Calculated properties

InYAl₂N₄ [P4̄2m, no. 111], C(N) defect, 6.25% C by GGA-PBEsol => computed widest band gap in the vicinity of the Fermi level 0.770 eV, computed energy of the lowest unoccupied state relative to the highest occupied state 0.770 eV
Ag₂ZnO₄ [I4₁/amd, no. 141], Ga(Zn) defect, 1 in 4 by GGA-PBE => computed widest band gap in the vicinity of the Fermi level 0.334 eV, computed energy of the lowest unoccupied state relative to the highest occupied state 0.000 eV
orthorhombic tridymite (SiO₂) [C222₁, no. 20], Al(Si) defect, 1 in 12 by GGA-PBEsol => computed widest band gap in the vicinity of the Fermi level 5.392 eV, computed energy of the lowest unoccupied state relative to the highest occupied state 0.000 eV; vs experimental value: undoped SiO2 (amorphous, fused silica): band gap = 9.0 eV (298 K)
marcasite FeS₂ [Pnnm, no. 58], under +2% of biaxial strain in the (001) plane by B3LYP => computed widest band gap in the vicinity of the Fermi level 2.694 eV, computed energy of the lowest unoccupied state relative to the highest occupied state 2.694 eV
Cd₂AlNbS₆ [R3, no. 146] by GGA-PBE => computed widest band gap in the vicinity of the Fermi level 1.047 eV, computed energy of the lowest unoccupied state relative to the highest occupied state 1.047 eV
SnGeSi₄N₈ [Pm, no. 6], C(N) defect (site 3 of 8), 1 in 16 by HSE06@PBE (remark: doubtful) => computed widest band gap in the vicinity of the Fermi level 2.119 eV
MgHgZn₃S₅ [Cm, no. 8], V(S)⁰ defect (next to 3 Hg and 1 Zn), 30-atom cell by GGA-PBEsol => computed widest band gap in the vicinity of the Fermi level 1.662 eV, computed energy of the lowest unoccupied state relative to the highest occupied state 1.662 eV
MgCdSe2 [I-42d], Bi substituting for Se, 1 in 16 by PBE0 (remark: doubtful) => computed widest band gap in the vicinity of the Fermi level 1.106 eV, net spin magnetisation per cell 1 μB, maximum local spin moment 0.341 μB
cubic La2O3 [Ia-3] by HSEsol => computed widest band gap in the vicinity of the Fermi level 4.799 eV, computed energy of the lowest unoccupied state relative to the highest occupied state 4.799 eV; vs experimental value: La2O3 (C-form, Ia-3): optical gap = 5.6 eV (film, onset of strong absorption, UV absorption edge)
Al₃PSb₂ [Cm, no. 8], Hg(Al) defect (next to 2 P and 2 Sb), 1 in 15 by r²SCAN => computed widest band gap in the vicinity of the Fermi level 1.249 eV, computed energy of the lowest unoccupied state relative to the highest occupied state 0.000 eV
La₂I₃Br₃ [P3, no. 143], Br(I)⁰ defect, 24-atom cell by HSE => computed widest band gap in the vicinity of the Fermi level 3.734 eV, computed energy of the lowest unoccupied state relative to the highest occupied state 3.734 eV
Ba2SrTi3O9 [P4mm], Ga substituting for Ti (site 3 of 3), 1 in 6 by GGA-PBE (remark: doubtful: the moment doesn't fit the electron count, so bands are partly filled on this k-mesh) => computed widest band gap in the vicinity of the Fermi level 1.813 eV, computed energy of the lowest unoccupied state relative to the highest occupied state 0.000 eV
sphalerite ZnSe by GGA-PBE => computed widest band gap in the vicinity of the Fermi level 1.145 eV, computed energy of the lowest unoccupied state relative to the highest occupied state 1.145 eV; vs experimental value: band gap = 2.8 eV (cubic)
WO₃ [Pm3̄m, no. 221], N(O) defect, 1 in 24 by r²SCAN => computed widest band gap in the vicinity of the Fermi level 0.360 eV, computed energy of the lowest unoccupied state relative to the highest occupied state 0.000 eV; vs experimental value: WO3 (P21/c): band gap = 2.8 eV (n-type)
MoS₂, two-dimensional structure by HSE => computed widest band gap in the vicinity of the Fermi level 2.245 eV, computed energy of the lowest unoccupied state relative to the highest occupied state 2.245 eV
Al₄P₂AsSb [P4̄2m, no. 111], Se(P) defect, 1 in 8 by RPBE+D3 => computed widest band gap in the vicinity of the Fermi level 0.549 eV, computed energy of the lowest unoccupied state relative to the highest occupied state 0.000 eV
InAl₂N₃ [P3m1, no. 156], V(N)⁰ defect (site 3 of 6), 48-atom cell by WC => computed widest band gap in the vicinity of the Fermi level 0.978 eV, computed energy of the lowest unoccupied state relative to the highest occupied state 0.000 eV
GeSiS₂Se₂ [P1, no. 1], Br(Se) defect, 1 in 12 by revPBE+D3(BJ) => computed widest band gap in the vicinity of the Fermi level 0.692 eV, computed energy of the lowest unoccupied state relative to the highest occupied state 0.294 eV
C [Ia-3], B substituting for C, 1 in 32 by GGA-PBEsol => computed widest band gap in the vicinity of the Fermi level 1.891 eV, computed energy of the lowest unoccupied state relative to the highest occupied state 0.000 eV; vs experimental value: undoped C (diamond, Fd-3m): band gap = 5.5 eV (298 K)
HfO₂ [Pca2₁, no. 29], N(O) defect (3-fold site), 12.5% N by GGA-PBE => computed widest band gap in the vicinity of the Fermi level 2.493 eV, computed energy of the lowest unoccupied state relative to the highest occupied state 0.897 eV; vs experimental value: undoped HfO2 (P21/c): band gap = 5.9 eV
In₂Ga₂AlP₅ [Cm, no. 8], In(Ga)⁰ defect (site 1 of 2), 30-atom cell by SCAN => computed widest band gap in the vicinity of the Fermi level 1.395 eV, computed energy of the lowest unoccupied state relative to the highest occupied state 1.395 eV
stannite Cu₂ZnGeS₄ by GGA-PBEsol => computed widest band gap in the vicinity of the Fermi level 0.401 eV, computed energy of the lowest unoccupied state relative to the highest occupied state 0.401 eV; vs experimental value: band gap = 2.25 eV (stannite, 300 K, direct)
InAlO3 [R3c], neutral In-on-Al antisite, 40-atom cell by HSE06@PBE => computed widest band gap in the vicinity of the Fermi level 3.818 eV, computed energy of the lowest unoccupied state relative to the highest occupied state 3.818 eV
Cs₂Al₂As₂O₇ [C2, no. 5] by GGA-PBEsol (remark: doubtful: it relaxed to a cell whose proportions differ from the given one's by over 8%) => computed widest band gap in the vicinity of the Fermi level 3.580 eV, computed energy of the lowest unoccupied state relative to the highest occupied state 3.580 eV
In₂AlP₂Sb [I4̄m2, no. 119], Pb(In) defect, 1 in 10 by BLYP (remark: doubtful) => computed widest band gap in the vicinity of the Fermi level 0.342 eV
GeSi₅N₈ [Pm, no. 6], C(N) defect (site 3 of 8), 1 in 16 by HSE06@PBE => computed widest band gap in the vicinity of the Fermi level 3.277 eV, computed energy of the lowest unoccupied state relative to the highest occupied state 2.004 eV, maximum local spin moment 0.235 μB
SnGe₃Si₂N₈ [Pm, no. 6], Al(Ge) defect (site 2 of 3), 1 in 6 by HSE => computed widest band gap in the vicinity of the Fermi level 2.905 eV, computed energy of the lowest unoccupied state relative to the highest occupied state 0.000 eV, maximum local spin moment 0.249 μB
GaAs [I4̄m2, no. 119], under -2% of biaxial strain in the (001) plane by r²SCAN => computed widest band gap in the vicinity of the Fermi level 0.986 eV, computed energy of the lowest unoccupied state relative to the highest occupied state 0.986 eV; vs experimental value: unstrained GaAs (phase not stated): band gap = 1.42 eV (298 K, direct, high purity)
Sb₄S₃Se₃ [Pm, no. 6], V(Se)⁰ defect (site 6 of 6), 40-atom cell by HSE06@PBE => computed widest band gap in the vicinity of the Fermi level 0.666 eV, computed energy of the lowest unoccupied state relative to the highest occupied state 0.666 eV; vs experimental value: Sb4S3Se3 (alloy, Pnma): band gap = 1.33 eV (nanostructure, optical absorption)
GeS2 [I-42d] by HSE06@PBE => computed widest band gap in the vicinity of the Fermi level 3.548 eV, computed energy of the lowest unoccupied state relative to the highest occupied state 3.548 eV; vs experimental value: GeS2 (amorphous): optical gap = 3.2 eV (298 K, approximate)
CaFCl [P6₃/mmc, no. 194], V(F)⁰ defect, 24-atom cell by HSE => computed widest band gap in the vicinity of the Fermi level 4.994 eV, computed energy of the lowest unoccupied state relative to the highest occupied state 1.318 eV, net spin magnetisation per cell 1 μB, maximum local spin moment 0.045 μB
Ge₂Si₃C₅ [R3m, no. 160], V(C)⁰ defect (site 2 of 5), 40-atom cell by GGA-PBEsol => computed widest band gap in the vicinity of the Fermi level 0.241 eV, computed energy of the lowest unoccupied state relative to the highest occupied state 0.241 eV